Computed values

According to PBE, GeSi6C6Sn (R3m) (+2% axial strain in the [11-20] direction) has a volume of 12.6 Å³ per atom.

At the PBE0@PBE level, anatase hafnium dioxide (I41/amd) shows a calculated band gap of 6.97 eV. Experiment gives HfO2 (phase not stated) a band gap of 5.8 eV (approximate value).

At the PBE+U level, Sr5Co2MnO10 (Cm) shows a largest spin moment on one atom of 3.590 μB.

According to r2SCAN, lanthanum yttrium oxide (P3m1) (+4.5% isotropic strain within the (10-10) plane) has a mean electron effective mass of 1.00 electron masses.

According to r2SCAN, Zn2Fe2Ta2O9 (C2) has a net magnetic moment of 0.53 μB per atom.

At the PBE+U level, LaGdCr2O6 (P4/mmm) shows a net magnetic moment of 0.00 μB per atom.

At the PBE level, InAlPSb (R3m) (on the lattice of InGaPSb) shows a shear modulus (Hill average) of 29.25 GPa, a Young's modulus (Hill average) of 74.19 GPa, an elastic constant C11 of 98.30 GPa, an elastic constant C12 of 33.75 GPa, an elastic constant C13 of 27.36 GPa and an elastic constant C33 of 106.4 GPa.

At the PBEsol level, WMoSi4 (P2) (-0.8% biaxial strain in the (001) plane) shows a longest distance from Si to its first shell of neighbours of 2.685 Å and a strain normal to the (001) plane of 0.420 %.

At the rVV10 level, ordered Sn0.5Ge0.5O (P4/nmm) (+1.5% isotropic strain within the (001) plane) shows a calculated smallest direct gap of 1.887 eV.

According to SevenNet-l3i5 (machine-learned potential), cadmium gallium selenide (Fd-3m) has a volume of 24.4 Å³ per atom. Measurements on CdGa2Se4 (I-4) find a volume of 25.28 Å³/atom (diffraction).

According to r²SCAN+rVV10, cubic perovskite lead metastannate has a formation energy of -1.63 eV per atom.

At the PBE+D3(BJ) level, matlockite-type SrFCl (P4/nmm) shows a calculated smallest direct gap of 6.061 eV.

At the PBEsol level, Ta2NbN3 (Imm2) shows a density of states within about 0.4 eV of the Fermi level of 0.081 states/eV per atom.

According to CHGNet 0.3.0 (machine-learned potential), HfVO4 (Cmmm) (+3% isotropic strain within the (001) plane) has a volume of 11.9 Å³ per atom.

According to rev-vdW-DF2, SnZrWSe6 (P3m1) (at 6 GPa) has a volume of 21.2 Å³ per atom.

At the LDA level, NbTi3Si4 (Pmmm) (-1.5% isotropic strain within the (100) plane) shows a density of states within about 0.2 eV of the Fermi level of 0.595 states/eV per atom, an energy relative to the unstrained cell of 4.182 meV/atom and a mean in-plane stress, positive in tension of -3.139 GPa.

According to HSE06@PBE, HfGeSi2O8 (I-4m2) (+1% isotropic strain within the (110) plane) has a calculated band gap of 3.12 eV.

According to GLLB-SC, delafossite CuRhO2 (R-3m) (under uniaxial strain of +1.6% in the [1-100] direction, other dimensions fixed) (remark: doubtful) has a hole mass (harmonic mean over directions) of 2.142 m_e.

According to PBE, LaMoN3 (P4mm) has a density of states within about 0.2 eV of the Fermi level of 0.097 states/eV per atom.

At the PBE level, ordered Si0.5Ge0.5 (Cm) shows a hole mass (harmonic mean over directions) of 0.133 m_e.

At the PBEsol level, GaBP2 (P3m1) (remark: doubtful: the gap is so narrow that the bands may be inverted) shows a mean electron effective mass of 0.32 electron masses.

According to RPBE, TiSn3O6 (P4/mmm) (on the lattice of TiPb3O6) has a hole mass (harmonic mean over directions) of 0.434 m_e.

At the PBEsol level, Mg2MnRhNi4C2 (I4/mmm) (remark: not the ground state) shows a formation energy of -0.16 eV per atom.

According to PBE, AgCu2Ti (F-43m) has a density of states within about 0.2 eV of the Fermi level of 0.885 states/eV per atom and a mean Fermi velocity of 3.015 10⁵ m/s.